Calculated properties

formula & symmetry & system & measured & theory & remark & result \\
\hline
MnNiP(001) slab & No. 129 & film thickness 11.6 Å & - & HSE & - & net magnetic moment μ 1.3 μB/atom \\
Sc$_{5}$Si$_{3}$ & No. 193 & Zr$_\text{Sc}$ (8-fold site), 1 out of 30 & - & HSE & - & D(E) averaged from about 0.4 eV below to about 0.4 eV above E$_{F}$ 0.439 states/eV per atom \\
CsSn$_{2}$Br$_{5}$ & No. 140 & - & optical gap = 3.3 eV (powder, diffuse reflectance) & N12-SX & - & calculated bandgap energy 3.3 eV \\
Ag$_{3}$Ga$_{2}$Al$_{6}$ & No. 166 & Pb$_\text{Al}$ (next to 9 Al and 3 Ga), 1 out of 24 & - & LDA & doubtful & D(E) averaged from about 0.4 eV below to about 0.4 eV above E$_{F}$ 0.333 states/eV per atom \\
Li$_{3}$AgGa$_{2}$Al$_{3}$ & No. 189 & - & - & GGA-PBEsol & - & D(E) averaged from about 0.4 eV below to about 0.4 eV above E$_{F}$ 0.282 states/eV per atom \\
MoRh$_{2}$(100) slab & No. 62 & film thickness 9.4 Å & - & LDA & doubtful: it includes the strain energy of another functional's geometry & E$_{surf}$ 3.3 J/m^2 \\
zinc-blende MgSe & F-43m & W substituting for Mg, 1 in 27 & - & r²SCAN & - & ΔE$_{sub}$ 6.4 eV \\
RhPdBi$_{4}$ & No. 123 & - & - & HSE & doubtful: it includes the strain energy of another functional's geometry & formation energy per atom -0.3 eV per atom \\
Hf$_{2}$FeCu(110) slab & No. 225 & film thickness 4.5 Å & - & GGA-PBEsol & - & E$_{surf}$ 1.8 J/m^2 \\
SrAgCu & - & film, in (11-20) orientation,, thickness ≈ 11 Å & - & BLYP & - & calculated bandgap energy 0.0 eV \\
SrMn$_{2}$F$_{6}$(10-11) slab & No. 162 & film thickness 10.5 Å & - & r²SCAN & - & net magnetic moment μ 1.1 μB/atom \\
ordered Ga$_{0.25}$Al$_{0.75}$N & No. 4 & Ge$_\text{Ga}$, 1 out of 4 & - & PET-OMAD-S+D3(BJ) (machine-learned potential) & - & ΔE$_{sub}$ 1.0 eV \\
ordered RbSbS$_{0.5}$Se$_{1.5}$ & No. 1 & Cl$_\text{Se}$ (site 2 of 3), 1 out of 12 & - & GGA-PBEsol & - & ΔE$_{sub}$ -0.6 eV \\
Ag3MnP2O8 & P-1 & neutral O vacancy (site 1 of 4), 42-atom cell & - & GGA-PBEsol & - & net spin magnetisation per cell 12 Bohr magnetons; largest single-site spin moment (m$_{max}$) 3.493 Bohr magnetons \\
Y$_{2}$Cu$_{7}$Al & No. 115 & neutral Cu$_\text{Al}$, 40-atom supercell, referenced to the pure elements & - & SOGGA11 & doubtful: it includes the strain energy of another functional's geometry & energy of formation 0.6 eV \\
SrCaZnAs2 & Cmc21 & (100) surface, 8.5 Å film & - & vdW-DF3-opt2 & - & IP 4.0 eV \\
CsAgTeCl$_{6}$(11-20) slab & No. 149 & film thickness 10.4 Å & - & LDA & doubtful: it includes the strain energy of another functional's geometry & E$_{surf}$ 0.3 J/m^2 \\
ThHfCa$_2$Br$_{12}$ & Pmm2, #25 & - & - & r2SCAN+rVV10 & doubtful: it includes the strain energy of another functional's geometry & formation energy per atom -2.1 eV per atom \\
NbFeGe(010) slab & No. 62 & film thickness 9.5 Å & - & HSE12s & - & calculated bandgap energy 0.0 eV \\
FrCuCl$_{3}$ & No. 15 & Br$_\text{Cl}$ (5-fold site), 1 out of 18 & - & HSE & - & calculated occupied-unoccupied gap 2.707 eV; net spin magnetisation per cell 6 Bohr magnetons; largest single-site spin moment (m$_{max}$) 0.661 Bohr magnetons \\
Cs2CdGeTe4 & I-42m & - & - & HSE & - & formation energy per atom -0.7 eV per atom \\
Ca$_{4}$Ir & No. 141 & Ru$_\text{Ir}$, 1 out of 6 & - & HSE & - & ΔE$_{sub}$ 1.6 eV \\
Y5Sc4Rh4 & I4/m & - & - & r2SCAN+rVV10+SOC & doubtful: it includes the strain energy of another functional's geometry & formation energy per atom -0.6 eV per atom \\
MgCu$_{3}$Ga$_{2}$ & No. 194 & Ag$_\text{Mg}$, 1 out of 6 & - & HSE & - & D(E) averaged from about 0.4 eV below to about 0.4 eV above E$_{F}$ 0.225 states/eV per atom \\